How well do first-principles methods describe alpha-Ti(HPO4)2·H2O?

Density. Calculations give 2.72 g/cm³ with r2SCAN+rVV10. Measurements give 2.61 g/cm³ (α).

Volume. Calculations give 9.83 Å³/atom with r2SCAN+rVV10. In the lab it is 10.18 Å³/atom (diffraction).